Q: What does PBEsol give for Pt2NiAgAl8 (P2/m)?
A: The mean distance from the Al site to its 12 nearest neighbours is 2.737 Å.

When unstrained Bi2O3 (P-421c) is measured, the volume is 16.88 Å³/atom (diffraction).
Task: estimate the PBEsol result for bismuth sesquioxide (Bi2O3) (#159) ((0001) biaxial strain, ε = -2.4%).
Answer: volume 15 Å³ per atom

Task: estimate the r²SCAN result for MnCoNi2Al4 (P4/mmm).
Answer: energy of formation -0.5 eV per atom

Q: What does PET-OMAD-S (machine-learned potential) give for intermetallic AgCu2Al (#6)?
A: The shear modulus (Hill average) is 31.75 GPa, the Young's modulus (Hill average) is 87.81 GPa, the Poisson's ratio (Hill average) is 0.383, the longitudinal speed of sound in a polycrystal is 4.574 km/s, the transverse speed of sound in a polycrystal is 1.995 km/s and the elastic Debye temperature is 280.8 K.